| Formula | Space group | System | Functional | Volume [Å³/atom] | measured |
|---|---|---|---|---|---|
| rhombohedral RuCoSi4 | R-3m | at 8 GPa | PET-OMat-S (machine-learned potential) | 13 | - |
| tetragonal platinum dialuminide | I4/mmm | (001) biaxial strain, ε = -1% | PW91 | 15 | unstrained PtAl2 (Fm-3m): volume 17.20 Å³/atom (diffraction) |
| monoclinic NaLaZn2Cd2P4 | Pm | - | DFT (PBEsol) | 21 | - |
| orthorhombic Al3GaSb2As2 | Fmm2 | - | RPBE | 27 | - |
| GeSi2O6 | C2 | -2% biaxial strain in the (001) plane | rigid-ion Morse (force field) | 13 | - |
| Sr2ZrSnO6 | I4/m | -1.6% biaxial strain in the (100) plane | DFT (PBEsol) | 13 | - |
| Nb2Mo2SSe7 | P3m1 | -1.6% uniaxial strain along [1-100] | PBE+D3(BJ) | 20 | - |
| hexagonal TiMoS4 | P-6m2 | at 0.5 GPa | rev-vdW-DF2 | 18 | - |
| Ti8Al4CN3 | P-3m1 | +0.75% biaxial strain in the (10-10) plane | DFT (PBE) | 14 | - |
| monoclinic Mo2CoS4 | C2/m | (010) biaxial strain, ε = +1% | GFN1-xTB (tight binding) | 16 | unstrained Mo2CoS4 (C2/m): volume 15.82 Å³/atom (diffraction) |
| trigonal TiWC | P3m1 | - | DFT (PBEsol) | 12 | - |
| BaPbZr2O6 | Pmm2 | -1.5% uniaxial strain along [001] | rVV10 | 15 | - |